NbS2Cl2 [C2/m] by PBE+D3(BJ) -> average volume per atom 21.0 A^3/atom; vs measured: volume 21.90 Å³/atom (diffraction)
TiTaGe2Si2 [C2, no. 5], (100) surface plane, 8.5 Å thick film by rev-vdW-DF2 -> workfunction 4.47 eV
HfTi2N3 [P2/m, no. 10] by PBE -> B0 262 GPa
ScAlN2 [P4/mmm, no. 123], (110) surface plane, 4.3 Å thick film by r2SCAN -> CBM depth below vacuum 2.14 eV
PtPdGe [P-62m] by MS2 -> electronic density of states near the Fermi level (within about 0.4 eV) 0.203 states/eV per atom
W3MoSi8 [Cmmm], As substituting for Si (next to 1 Mo, 5 Si and 4 W), 1 in 24 by PBE -> substitution energy 1.24 eV
Na2PS3 [C2/m, no. 12], (110) surface plane, 11.1 Å thick film by HSE06@PBE -> calculated minimum direct energy gap 4.316 eV
Ta2WReS8 [Pmm2, no. 25], point defect V_Ta⁰ (site 2 of 2), supercell size: 24 atoms, reference: pure elements by rev-vdW-DF2 -> formation enthalpy 7.22 eV
Si2CGe [P3m1], Bi substituting for Ge, 1 in 9 by LDA (remark: doubtful: it includes the strain energy of another functional's geometry) -> substitution energy 2.54 eV
pyrite-type NiS2 [Pa-3], (110) surface, 5.9 Å film by r2SCAN (remark: doubtful: it includes the strain energy of another functional's geometry) -> surface energy γ 0.62 J m-2
aluminium antimonide (AlSb) [F-43m, no. 216], (110) surface plane, 13.2 Å thick film by PBE -> mean distance to the closest neighbouring atom 2.686 Å, slab thickness d between the centres of the outermost atoms 11.56 Å, separation of the closest pair of atoms 2.668 Å
CdZn2S3 [I-4m2], (100) surface, 7.9 Å film by PBE -> CBM depth below vacuum 4.01 eV
Ti3CN2 [Immm, no. 71], (001) surface plane, 4.5 Å thick film by PET-OMat-S (machine-learned potential) -> surface energy γ 2.75 J m-2
MgZn3O4 [R3m, no. 160], (11-20) surface plane, 6.5 Å thick film by LDA (remark: doubtful: it includes the strain energy of another functional's geometry) -> surface energy γ 1.29 J m-2
InGa4As5 [I-4, no. 82] by LDA (remark: doubtful: the gap is so narrow that the bands may be crossed or inverted) -> calculated minimum direct energy gap 0.099 eV; vs measured: Ga0.8In0.2As (alloy, F-43m): band gap 1.13 eV (film, 300 K, direct, epitaxial single crystal on (100) GaAs, n = 1e17 to 1e18 cm-3, electroreflectance)
titanium diantimonide (TiSb2) [I4/mcm, no. 140], point defect Sn_Sb, 1/16 substitution by r2SCAN -> lattice constant a 6.724 Å, unit-cell edge length c 5.757 Å, mean distance between the dopant and its 5 nearest neighbours 2.949 Å, relative change in volume per atom -0.060 %
dhcp aluminium, point defect B_Al (site 1 of 2), (0001)-oriented, in-plane biaxial strain of +2%, 1 of 36 sites doped by PET-OMAD-S (machine-learned potential) -> substitution energy 1.83 eV
GaAlInP2As [Cm, no. 8], point defect O_P (next to 2 Al and 2 Ga), 1/12 substitution by r2SCAN -> lattice constant a 17.30 Å, lattice constant b 3.951 Å, unit-cell edge length c 8.092 Å, mean distance between the dopant and its 4 nearest neighbours 2.330 Å, relative change in volume per atom -1.550 %
HfSn3Te4S4, isolated sheet by r2SCAN+rVV10 -> calculated band gap 0.00 eV
Ti2CN [C2/m], (010) surface, 7.5 Å film by PBE (remark: doubtful: it includes the strain energy of another functional's geometry) -> surface energy γ 3.28 J m-2
rutile stannic oxide [P42/mnm, no. 136], (110) surface plane, 10.1 Å thick film by r2SCAN -> CBM depth below vacuum 6.44 eV; vs measured: SnO2 (rutile, P42/mnm): electron affinity 4.5 eV (approximate, from conduction band minimum versus vacuum)
Al2GaAs3 [P1, no. 1] by PBE -> average volume per atom 23.6 A^3/atom
Ta2WCN2 [Amm2], (010) surface, 4.4 Å film by PBEsol -> mean distance to the closest neighbouring atom 2.096 Å, slab thickness d between the centres of the outermost atoms 2.813 Å, separation of the closest pair of atoms 2.048 Å
ScTaC2 [R-3m, no. 166], (11-20) surface plane, 9.6 Å thick film by PBEsol -> workfunction 3.35 eV
NaSbSSe [R3m, no. 160], point defect Sb_i⁰, supercell size: 28 atoms by PBE -> maximum host-atom displacement Δr_max 1.409 Å
WMoSe2Te2 [P3m1, no. 156], point defect Mo_i⁰, supercell size: 24 atoms, reference: pure elements by PET-OMat-S (machine-learned potential) (remark: doubtful: it includes the strain energy of another functional's geometry) -> formation enthalpy 4.70 eV
MgZnAl4O8 [Cm, no. 8], point defect V_O⁰ (site 4 of 8), supercell size: 28 atoms by PBE -> mean radial displacement of the defect's first coordination shell (positive outward) -0.078 Å, maximum host-atom displacement Δr_max 0.352 Å
Pb4SnSe5 [I4/mmm, no. 139] by MACE-MPA-0 (machine-learned potential) -> C44 13.05 GPa, Poisson's ratio from the Hill-averaged bulk and shear moduli 0.292, polycrystalline longitudinal sound velocity 3.110 km s⁻¹, transverse acoustic velocity vT in polycrystalline form 1.686 km s⁻¹, elastic Debye temperature θD 180.9 K
Ta3NbS8 [Cm, no. 8], point defect V_Ta⁰ (site 1 of 2), supercell size: 24 atoms, reference: pure elements by PET-OMAD-S (machine-learned potential) (remark: doubtful: it includes the strain energy of another functional's geometry) -> formation enthalpy 5.88 eV
rhombohedral antimony(III) selenide by PBE+D3(BJ) -> average volume per atom 26.1 A^3/atom; vs measured: Sb2Se3 (Pnma): volume 27.09 Å³/atom (diffraction)
γ′-TiCo3, point defect Mo_Ti, 1/8 substitution by SevenNet-0 (machine-learned potential) -> substitution energy 1.12 eV
SiGe [Iba2, no. 45], (100) surface plane, H-terminated 6.8 Å slab by SevenNet-l3i5 (machine-learned potential) -> surface energy γ relative to the bulk crystal and gas-phase H2 0.215 J m-2